DFT results

- TaTi$_2$Ge$_2$Si$_4$ [P2, #3]: optB88-vdW V/N 15 Å³ per atom
- WMo$_6$ [C2/m, #12]: PET-OMAD-S (machine-learned potential) V/N 15 Å³ per atom
- GaAlNAs [P3m1, #156]: MACE-MPA-0 (machine-learned potential) V/N 16 Å³ per atom
- ordered Sc$_{0.75}$Al$_{0.25}$N [R$\bar{3}$m, #166]: PBEsol V/N 10 Å³ per atom
- CuAl$_3$ [Pm$\bar{3}$m, #221]: r2SCAN V/N 15 Å³ per atom
- Tl$_2$Ti$_2$AsPSe$_{10}$ [Cm, #8]: AM05 V/N 29 Å³ per atom
- Li4Zn3CdAs4 [P-43m]: PET-OMAD-S (machine-learned potential) V/N 18 Å³ per atom
- ScAuGe [F$\bar{4}$3m, #216]: PET-OMat-S (machine-learned potential) V/N 21 Å³ per atom [observed: ScAuGe (P63mc): volume = 18.34 Å³/atom (diffraction)]
- MnCoB [Fmmm, #69]: PBEsol V/N 9 Å³ per atom
- ordered Mg$_{0.75}$Zn$_{0.25}$O [Pmmm, #47]: PBEsol V/N 9 Å³ per atom
- MnFeCoPd$_3$Ni$_6$ [Pm, #6]: PBEsol V/N 12 Å³ per atom
- zinc-blende MgSe [F-43m]: PET-OMAD-S (machine-learned potential) V/N 26 Å³ per atom
- arsenopyrite-type FeSbS: SevenNet-l3i5 (machine-learned potential) V/N 17 Å³ per atom [observed: volume = 16.59 Å³/atom (diffraction)]
- scandium aluminate (ScAlO$_3$) [R$\bar{3}$, #148]: PBE V/N 10 Å³ per atom [observed: ScAlO3 (Pnma): volume = 9.30 Å³/atom (283 K, diffraction)]
- Li$_2$AgF$_5$ [Cmcm, #63]: PBE+D3(BJ) (remark: doubtful: it relaxed to a cell whose proportions differ from the given one's by over 8%) V/N 13 Å³ per atom
- AlBP2 [P-6m2]: LDA V/N 20 Å³ per atom